Simulation summary

| crystal | space group | system | theory | theoretical band-gap energy [eV] | expt. |
|---|---|---|---|---|---|
| Mn3AlTe6 (manganese aluminum telluride) | Pm, No. 6 | at 1.5 GPa | HSE06 | 0.00 | - |
| Co4PdMn intermetallic | Cm, No. 8 | - | HSE06 | 0.00 | - |
| Y2ScAlO6 | R-3 | - | QSGW | 7.56 | - |
| Hf3Ge2SiN8 | R3m | - | HSE06 | 0.89 | - |
| CaPd4O8 (calcium palladium oxide) | R-3m, No. 166 | - | MS0 | 0.00 | - |
| Al4N2AsSb | P3m1 | at 20 GPa | LDA | 0.00 | - |
| Xe | Im-3m, No. 229 | at 1.5 GPa | LDA | 5.81 | Xe (Fm-3m) at ambient pressure: band gap = 9.28 eV (experimental value quoted from Haensel et al.) |
| ZnN6 (zinc nitride) | C2, No. 5 | +1.6% biaxial strain in the (010) plane | HSE06 | 5.08 | - |
| Mg2ZrMnN4 (magnesium zirconium manganese nitride) | P2/m, No. 10 | on the lattice of Mg2ZrTiN4 | LAK | 0.46 | - |
| CdCrRh2 intermetallic | P4/mmm, No. 123 | - | HSE06 | 0.00 | - |
| C2 N2 Zn1 | I-42d, No. 122 | - | HSE06+D3 | 7.26 | - |
| Ca2WInO6 (calcium tungsten indium oxide) | Fm-3m, No. 225 | at 4 GPa | LDA | 0.00 | - |
| BaBiCuTe3 (barium bismuth copper telluride) | Cmcm, No. 63 | on the lattice of BaYCuTe3 | HSE06 | 1.55 | - |
| Ag1 Li1 Na1 Ta1 Te4 | P222, No. 16 | on the lattice of LiAgCuTaTe4 | HSE06 | 1.26 | - |
| Cu2ZnSiS4 | Pc | -4.5% biaxial strain in the (001) plane, other dimensions held | HSE06 | 3.25 | unstrained Cu2ZnSiS4 (orthorhombic, wurtzite-derived, Pmn21): band gap = 3.04 eV |
| Y4Co2Sn5 intermetallic | C2/m, No. 12 | - | r2SCAN | 0.00 | - |
| SrZn2O3 | Immm | - | LDA | 1.28 | - |
| InSe | I4/mmm | - | AM05 | 0.00 | InSe (phase not stated): band gap = 1.3 eV (298 K, direct, bulk) |
| Ni3Sb2 (nickel antimonide) | Ibam, No. 72 | +1% biaxial strain in the (001) plane | r²SCAN+SOC | 0.00 | - |
| ordered Ta0.5Nb0.5Fe2Pt | P4/mmm, No. 123 | spins ferromagnetic | PBEsol | 0.00 | - |
| ordered Mg0.5Cd0.5B2 | Pmma, No. 51 | - | r²SCAN-L | 0.00 | - |
| Hg3 S4 Se2 Zn3 | P3m1, No. 156 | +1.5% uniaxial strain along [11-20] | SOGGA11 | 0.69 | - |
| CH8N4O4Te | P-1 | +2% biaxial strain in the (100) plane, other dimensions held | HSE06+D3(BJ) | 4.58 | - |
| ordered Mg0.5Zn0.5SnTe2 | Pmm2, No. 25 | - | B3LYP | 1.09 | - |